First-principles data

In the lab, InP (zincblende, F-43m) shows a density of 4.8 g/cm³. We ran DFT-PBE on rocksalt indium phosphide [Fm-3m, No. 225] and found that its ρ is 5.697 g/cm^3, its average nearest-neighbor distance is 2.770 Å, its unit cell dimension a is 5.539 Å and its mean distance between the phosphorus site and the 6 closest atoms is 2.770 Å. Experiment gives BaO2 (tetragonal, I4/mmm) a density of 5.43 g/cm³. When barium peroxide (BaO2) [Fm-3m, No. 225] is calculated with DFT-PBEsol, the ρ is 4.922 g/cm^3. When Mn2ZnSe4 [Fd-3m, No. 227] (-1.5% (001) biaxial strain) is calculated with DFT-PBEsol, the ρ is 5.772 g/cm^3, the average nearest-neighbor distance is 2.444 Å, the shortest center-to-vertex distance in the Mn coordination polyhedron is 2.501 Å, the maximum first-shell Mn–neighbour separation r_max is 2.539 Å and the out-of-plane strain ε⊥ for the (001) orientation is 2.044 %. In the lab, Ni3Se2 (R32) shows a density of 7.2 g/cm³ (rhombohedral, pycnometer) and a = 6.029, c = 7.249 Å (diffraction). We ran DFT-PBE on rhombohedral trinickel diselenide and found that its ρ is 7.240 g/cm^3, its average nearest-neighbor distance is 2.381 Å, its unit cell dimension a is 6.044 Å, its length of lattice vector c is 7.266 Å and its mean distance between the selenium site and the 6 closest atoms is 2.389 Å. We ran DFT-PBEsol on GeTiO3 [P4mm] and found that its ρ is 4.535 g/cm^3, its average nearest-neighbor distance is 1.905 Å, its unit cell dimension a is 3.719 Å, its length of lattice vector c is 4.460 Å and its mean distance between the germanium site and the 8 closest atoms is 2.497 Å. When Zr2SrCaO6 [P4/mmm, No. 123] is calculated with DFT-PBEsol, the ρ is 4.831 g/cm^3, the average nearest-neighbor distance is 2.228 Å, the unit cell dimension a is 5.823 Å, the length of lattice vector c is 4.117 Å and the mean distance between the zirconium site and the 6 closest atoms is 2.059 Å. Measurements on Ba2InTaO6 (Fm-3m) find a = 8.282 Å. When Ba2InTaO6 [Fm-3m] is calculated with DFT (r2SCAN), the ρ is 7.702 g/cm^3, the average nearest-neighbor distance is 2.199 Å, the unit cell dimension a is 8.314 Å and the mean distance between the barium site and the 8 closest atoms is 2.941 Å. When BaPbZr2O6 [Amm2] is calculated with DFT-PBE, the ρ is 6.901 g/cm^3, the average nearest-neighbor distance is 2.174 Å, the unit cell dimension a is 8.395 Å, the lattice constant b is 5.938 Å, the length of lattice vector c is 6.015 Å and the mean distance between the lead site and the 12 closest atoms is 2.996 Å. We ran DFT-PBE on Ga3GdO6 [C2/m, No. 12] and found that its ρ is 5.918 g/cm^3, its average nearest-neighbor distance is 1.921 Å, its unit cell dimension a is 11.25 Å, its lattice constant b is 3.408 Å, its length of lattice vector c is 7.116 Å and its β (conventional cell) is 107.9 °. We ran PBE+D3(BJ) on ZrSSe [P3m1, No. 156] and found that its ρ is 4.803 g/cm^3, its average nearest-neighbor distance is 2.618 Å, its unit cell dimension a is 3.684 Å, its length of lattice vector c is 11.90 Å and its mean distance between the zirconium site and the 6 closest atoms is 2.618 Å. When NbZr4N5 [I4/mmm, No. 139] is calculated with DFT-PBEsol, the ρ is 7.607 g/cm^3, the average nearest-neighbor distance is 2.238 Å, the unit cell dimension a is 3.192 Å and the mean distance between the zirconium site and the 6 closest atoms is 2.260 Å. When InGaSb2 [P3m1] is calculated with DFT-PBEsol, the ρ is 5.628 g/cm^3, the average nearest-neighbor distance is 2.698 Å, the unit cell dimension a is 4.453 Å, the length of lattice vector c is 7.357 Å and the mean distance between the antimony site and the 4 closest atoms is 2.739 Å. When ZrPbSe3 [P4mm, No. 99] is calculated with DFT-PBE, the ρ is 5.630 g/cm^3, the average nearest-neighbor distance is 2.651 Å, the unit cell dimension a is 5.119 Å, the length of lattice vector c is 6.024 Å and the mean first-shell distance at the Se site is 2.639 Å. We ran DFT-PBE on TaAlCSi [R3m] and found that its ρ is 7.729 g/cm^3, its average nearest-neighbor distance is 2.255 Å, its unit cell dimension a is 3.052 Å, its length of lattice vector c is 19.81 Å and its mean distance between the tantalum site and the 3 closest atoms is 2.228 Å. Experimentally, LiH2OCl (Cmcm) has a = 7.583, b = 7.681, c = 7.623 Å (diffraction, on the paper's own axes). Experimentally, LiH2OCl (phase not stated) has a density of 1.8 g/cm³. We ran DFT-PBEsol on LiH2OCl [Cmcm, No. 63] and found that its ρ is 1.871 g/cm^3, its average nearest-neighbor distance is 1.421 Å, its unit cell dimension a is 7.559 Å, its lattice constant b is 7.551 Å, its length of lattice vector c is 7.515 Å and its mean distance between the chlorine site and the 2 closest atoms is 2.107 Å. When Zr4Hf2CS5 [P3m1, No. 156] is calculated with DFT-PBEsol, the ρ is 7.551 g/cm^3, the average nearest-neighbor distance is 2.493 Å, the unit cell dimension a is 3.506 Å, the length of lattice vector c is 18.47 Å and the mean distance between the sulfur site and the 6 closest atoms is 2.592 Å. We ran DFT-PBEsol on A15 SnTa3 (+2.4% (001) biaxial strain) and found that its ρ is 14.63 g/cm^3, its average nearest-neighbor distance is 2.698 Å, its shortest center-to-vertex distance in the Ta coordination polyhedron is 2.584 Å, its maximum first-shell Ta–neighbour separation r_max is 3.289 Å and its out-of-plane strain ε⊥ for the (001) orientation is -1.797 %. We ran DFT-PBE on ZrHfH4 [C2/m] and found that its ρ is 8.469 g/cm^3, its average nearest-neighbor distance is 2.048 Å, its unit cell dimension a is 5.581 Å, its lattice constant b is 3.512 Å, its length of lattice vector c is 5.602 Å and its β (conventional cell) is 102.2 °. We ran DFT-PBEsol on AgAuSe [Pmmm, No. 47] (at a pressure of 15 GPa) and found that its ρ is 10.66 g/cm^3, its average nearest-neighbor distance is 2.433 Å and its mean distance between the gold site and the 2 closest atoms is 2.402 Å. We ran DFT (r2SCAN) on SnSi2O6 [C222] and found that its ρ is 3.101 g/cm^3, its average nearest-neighbor distance is 1.645 Å, its unit cell dimension a is 5.188 Å, its lattice constant b is 9.539 Å, its length of lattice vector c is 5.863 Å and its mean distance between the tin site and the 4 closest atoms is 1.921 Å. Experimentally, Ga3Ru (P42/mnm) has a = 6.473, c = 6.706 Å (diffraction). We ran DFT (r2SCAN) on Ga3Ru [P42/mnm, No. 136] and found that its ρ is 7.333 g/cm^3, its average nearest-neighbor distance is 2.446 Å, its unit cell dimension a is 6.463 Å, its length of lattice vector c is 6.726 Å and its mean distance between the ruthenium site and the 9 closest atoms is 2.555 Å. In experiments on Pd2MnSb (Fm-3m), a = 6.424 Å (L2_1). We ran DFT-PBE on L21 Pd2MnSb and found that its ρ is 9.545 g/cm^3, its average nearest-neighbor distance is 2.802 Å, its unit cell dimension a is 6.472 Å and its mean distance between the palladium site and the 8 closest atoms is 2.802 Å. When Hf3VO8 [P-4m2] is calculated with DFT-PBEsol, the ρ is 9.428 g/cm^3, the average nearest-neighbor distance is 2.035 Å, the unit cell dimension a is 3.518 Å and the length of lattice vector c is 10.17 Å. We ran DFT (r2SCAN) on CdZn2Te3 [Cmc21, No. 36] and found that its ρ is 5.657 g/cm^3, its average nearest-neighbor distance is 2.678 Å, its unit cell dimension a is 13.25 Å, its lattice constant b is 7.654 Å, its length of lattice vector c is 7.249 Å and its mean distance between the tellurium site and the 4 closest atoms is 2.713 Å. In the lab, ScH3O3 (Im-3) shows a density of 2.65 g/cm³. When ScH3O3 [P63/m, No. 176] is calculated with DFT-PBEsol, the ρ is 3.021 g/cm^3, the average nearest-neighbor distance is 1.156 Å, the unit cell dimension a is 6.263 Å, the length of lattice vector c is 3.106 Å and the mean distance between the scandium site and the 12 closest atoms is 2.361 Å. When ZrSi5C6 [P3m1, No. 156] is calculated with DFT-PBE, the ρ is 3.673 g/cm^3, the average nearest-neighbor distance is 1.920 Å, the unit cell dimension a is 3.168 Å, the length of lattice vector c is 15.80 Å and the mean distance between the zirconium site and the 4 closest atoms is 2.128 Å. When Al3PAsSb [Cm, No. 8] is calculated with DFT-PBEsol, the ρ is 3.565 g/cm^3, the average nearest-neighbor distance is 2.437 Å, the unit cell dimension a is 13.52 Å, the lattice constant b is 4.079 Å, the length of lattice vector c is 5.761 Å and the β (conventional cell) is 115.2 °. We ran DFT-PBEsol on AlGaS3 [R-3, No. 148] and found that its ρ is 3.658 g/cm^3, its average nearest-neighbor distance is 2.372 Å, its unit cell dimension a is 6.074 Å, its length of lattice vector c is 16.44 Å and its mean distance between the sulfur site and the 4 closest atoms is 2.434 Å. When PdCo3Fe4 [P4/mmm, No. 123] is calculated with DFT-PBE, the ρ is 8.661 g/cm^3, the average nearest-neighbor distance is 2.485 Å, the unit cell dimension a is 3.947 Å, the length of lattice vector c is 6.235 Å and the mean distance between the palladium site and the 8 closest atoms is 2.577 Å. When W4Ta2HfN7 [C2/m, No. 12] is calculated with DFT-PBE, the ρ is 14.90 g/cm^3, the average nearest-neighbor distance is 2.153 Å, the unit cell dimension a is 10.33 Å, the lattice constant b is 2.967 Å, the length of lattice vector c is 10.13 Å and the β (conventional cell) is 99.55 °. Experiment gives unstrained FeCr2O4 (chromite, spinel, Fd-3m) a density of 5.09 g/cm³ (X-ray density). When FeCr2O4 [Fd-3m] (+2% biaxial strain in the (001) plane) is calculated with DFT-PBEsol, the ρ is 5.173 g/cm^3, the average nearest-neighbor distance is 1.966 Å, the shortest center-to-vertex distance in the Fe coordination polyhedron is 1.963 Å, the maximum first-shell Fe–neighbour separation r_max is 1.963 Å and the out-of-plane strain ε⊥ for the (001) orientation is -2.325 %. When HfGeO4 [I-4m2] is calculated with DFT (LDA), the ρ is 7.283 g/cm^3, the average nearest-neighbor distance is 1.913 Å, the unit cell dimension a is 3.778 Å, the length of lattice vector c is 10.07 Å and the mean distance between the germanium site and the 6 closest atoms is 1.911 Å.